## Cs2InAlF6 (Fm-3m)
HSE06 results
calculated band gap: 5.50 eV

## B2Ir2Mg (I4/mmm)
r2SCAN results
calculated band gap: 0.00 eV

## Ba2NbO6Y (I4/m)
HSE06 results
calculated band gap: 4.61 eV
experiment: Ba2NbO6Y (Fm-3m): band gap = 3.8 eV (powder, diffuse reflectance)

## Cu2RbTaTe4 (Ama2)
DD-r2SCANH with spin-orbit coupling results
calculated band gap: 1.99 eV

## InLuSe2 (R-3m)
G0W0 with spin-orbit coupling results
calculated band gap: 1.26 eV

## AsMgNa (P4/nmm)
HSE06 results
calculated band gap: 1.81 eV

## F6Li2Si (P321)
r2SCAN+rVV10 results
calculated band gap: 9.62 eV

## Ca2ISb (R-3m)
HSE06 results
calculated band gap: 1.73 eV